| Compound | Symmetry | System | Functional | Remark | Result | observed |
|---|---|---|---|---|---|---|
| TiPt2S2Se4 | - | 2D slab, uniaxially strained by -2% along a shortest lattice vector | SevenNet-0+D3(BJ) (machine-learned potential) | - | strain energy 1.405 meV atom⁻¹; in-plane uniaxial stress (+ tensile, − compressive) -0.680 N/m | - |
| ordered Cd0.75Zn0.25Se | Cmmm, No. 65 | - | LAK | doubtful: it includes the strain energy of another functional's geometry | enthalpy of formation -0.6 eV atom⁻¹ | - |
| Pr4Co5P5 | Cmcm, No. 63 | - | PBE | - | enthalpy of formation -0.9 eV atom⁻¹ | - |
| Bi2Te3 | R-3m, No. 166 | - | GFN1-xTB (tight binding) | - | polycrystalline shear modulus in the Voigt-Reuss-Hill approximation 20.55 GPa; VRH Young's modulus 55.97 GPa; elastic stiffness constant C11 96.34 GPa; elastic stiffness constant C12 39.20 GPa; elastic stiffness constant C13 63.46 GPa; elastic stiffness constant C33 87.14 GPa | shear modulus = 18 GPa (polycrystal, 300 K, resonant ultrasound), Young's modulus = 47 GPa (polycrystal, 300 K, resonant ultrasound), C11 = 68.47 GPa (single crystal, 300 K), C12 = 21.8 GPa (280 K, ultrasound), C13 = 27 GPa (280 K, ultrasound), C33 = 47.68 GPa (single crystal, 300 K, sound velocity) |
| Ti3LaB | Pm-3m | - | MACE-MPA-0 (machine-learned potential) | - | polycrystalline shear modulus in the Voigt-Reuss-Hill approximation 16.50 GPa; VRH Young's modulus 45.44 GPa; elastic stiffness constant C11 119.4 GPa; elastic stiffness constant C12 32.66 GPa; elastic stiffness constant C44 7.47 GPa; ν (Hill average) 0.377 | - |
| defect chalcopyrite CdGa2Se4 | I-4 | - | LDA | - | enthalpy of formation -0.6 eV atom⁻¹ | - |
| ScAlN2 | P3m1 | - | PBE | - | unit cell dimension a 3.322 Å; c lattice constant 10.52 Å; theoretical density 3.301 g/cm3; avg. NN distance rNN 1.965 Å | - |
| NiSi2 | I4/mmm, No. 139 | - | PBEsol | - | DOS(EF) 0.567 states/eV per atom; mean Fermi velocity ⟨vF⟩ 6.348 10⁵ m/s; energy difference ΔE with respect to the fluorite structure 373.2 meV atom⁻¹ | - |
| ordered Ga0.75Al0.25N | Cm, No. 8 | uniaxial strain ε = +1.2% along [001] | HSE06@PBE | - | calculated minimum direct band gap 3.661 eV | Ga0.75Al0.25N (alloy, P63mc): band gap = 3.95 eV (film, 106 nm, 300 K, spectroscopic ellipsometry) |
| Zr2PtNiSn2 | R3m, No. 160 | - | MACE-MPA-0 (machine-learned potential) | - | K0 134 GPa | - |
| ordered Hf0.5Zr0.25Ti0.25O2 | P-42m, No. 111 | (001) plane strained biaxially by -1.5% | PBEsol | - | me* 1.98 m0 | - |
| ordered Sn0.25Si0.75O2 | Immm, No. 71 | - | rigid-ion Morse (force field) | - | atomic volume 9 A^3/atom | - |
| ordered Na0.5Li0.5AgIn2S4 | C2, No. 5 | biaxially strained by +4.5% in the (001) plane, cell otherwise fixed | HSE06@PBE | - | calculated minimum direct band gap 2.015 eV | - |
| FePtNi | P3m1, No. 156 | - | PW91 | - | electronic DOS in a window of about ±0.2 eV centered on the Fermi energy 0.924 states/eV per atom; mean Fermi velocity ⟨vF⟩ 3.817 10⁵ m/s; spin polarization near the Fermi level -59.36 %; highest spin moment of any atom 2.804 Bohr magnetons | - |
| ordered Sn0.8Ge0.2Se2 | P-3m1, No. 164 | - | MACE-MPA-0+D3(BJ) (machine-learned potential) | - | elastic stiffness constant C44 7.38 GPa | - |
| InSb | R-3m, No. 166 | pressurized to 2 GPa | BLYP | - | electronic DOS in a window of about ±0.2 eV centered on the Fermi energy 0.667 states/eV per atom; mean Fermi velocity ⟨vF⟩ 9.550 10⁵ m/s | - |